Simulation summary

| formula | space group | case | functional | remark | result | experiment |
|---|---|---|---|---|---|---|
| ScPt2Au | P4/mmm | - | DFT (PBEsol) | - | formation energy -0.94 eV per atom | - |
| PuGa | P4/mmm | - | r2SCAN+SOC | not the ground state; doubtful: it includes the strain energy of another functional's geometry | energy relative to the I4/mmm structure 51.73 meV/atom | - |
| CdScBi | #129 | - | DFT-LDA | - | volume 24.4 Å³ per atom | - |
| BaBiS3 | #221 | - | DFT (PBEsol) | - | lowest optical phonon at the zone centre (negative if imaginary) -75.12 cm⁻¹ | - |
| C8H12N4 | #2 | pressure: 1 GPa | rVV10 | - | volume 8.6 Å³ per atom | C8H12N4 (P-1) at ambient pressure: volume = 9.86 Å³/atom (183 K, diffraction) |
| Ga2TeSe | #164 | - | PET-OMAD-S+D3(BJ) (machine-learned potential) | without LO-TO splitting | highest zone-center phonon frequency 295 cm⁻¹ | - |
| MnFe5Ni2 | #139 | - | MEAM (force field) | - | lowest optical phonon at the zone centre (negative if imaginary) 43.89 cm⁻¹ | - |
| Li2Ba2BiSb | Imma | +2% biaxial strain in the (001) plane, other dimensions held | evGW@r2SCAN | - | calculated smallest direct gap 1.018 eV | - |